DFT results

Compound & Space group & Theory & Result & expt. \\
\hline
orthorhombic zirconium dioxide (ZrO2) & No. 29 & PBE & unit-cell edge length a 5.309 Å; lattice constant b 5.085 Å; c lattice constant 5.114 Å; D_calc 5.928 g cm⁻³; ⟨dNN⟩ 2.070 Å; minimum atomic pair distance r_min 2.040 Å & a = 5.26, b = 5.068, c = 5.077 Å (diffraction, on the paper's own axes); ZrO2 (α, P21/c): density = 5.68 g/cm³ \\
monoclinic Na3WMo2O6 & No. 12 & PBE & unit-cell edge length a 12.02 Å; lattice constant b 2.837 Å; c lattice constant 8.936 Å; D_calc 6.985 g cm⁻³; ⟨dNN⟩ 2.171 Å; ∠(a, c) of the conventional cell 122.5 deg & - \\